DFT results

We ran r²SCAN on ThNiP [Immm] and found that its mean atomic volume is 19 A^3/atom. When Ba2PbSe4 [P2_1/m] is calculated with HSE, the computed lowest direct bandgap is 1.27 eV. We ran r²SCAN on KLaTiO4 [P21/m] and found that its mean atomic volume is 21 A^3/atom. Measurements on KLaTiO4 (P4/nmm) find a volume of 14.20 Å³/atom (298 K, diffraction). We ran r²SCAN on U2N2Te [I4/mmm] and found that its mean atomic volume is 19 A^3/atom. Measurements on U2N2Te (I4/mmm) find a volume of 19.73 Å³/atom (diffraction). We ran r²SCAN with spin-orbit coupling in second variation on FeMoF6 [R-3] and found that its μ_orb of the most magnetic atom (r2SCAN) is 0.027 μ_B. When Ca2La3Pb3 [P6_3/mcm] is calculated with r²SCAN, the E_form is -0.8 eV/atom. We ran HSE on Li4ZnS3 [P3m1] and found that its computed energy gap is 2.6 eV. When NaIrS2 [P-3m1] is calculated with HSE, the computed energy gap is 2.2 eV. We ran HSE on CsSi2BO6 [Cc] and found that its computed lowest direct bandgap is 5.81 eV. We ran GGA-PBE on TmPd2In [Fm-3m] (remark: 4f moments left out) and found that its net magnetic moment μ is 0.0 μB/atom. When lenaite (silver iron sulfide) is calculated with r²SCAN linear response, the magnon band width W_mag (linear-response method) is 168 meV, the Curie-Weiss temperature from linear response is -1312 K, the magnon velocity v_m calculated by the linear-response method is 67.5 km s⁻¹ and the mean-field Néel temperature T_N from linear-response theory is 1338 K. We ran r²SCAN on Lu3NiPd2Ga3 [P-62m] and found that its net magnetic moment μ is 0.0 μB/atom. When Cs2CrI6 [Fm-3m] is calculated with GGA-PBE, the theoretical density is 4.49 g/cm³, the ΔE vs. competing phases is 53 meV atom⁻¹, the atomisation energy per atom is 2.36 eV/atom and the DOS at the Fermi level is 1.35 per eV per atom. We ran HSE on Ba3MgSi2O8 [P-3m1] and found that its net magnetic moment μ is 0.0 μB/atom. When tungsten ditelluride (WTe2) [Pnma] is calculated with GGA-PBE, the net magnetic moment μ is 0.0 μB/atom. When LiSi2BO6 [P1] is calculated with GGA-PBEsol, the net magnetic moment μ is 0.0 μB/atom.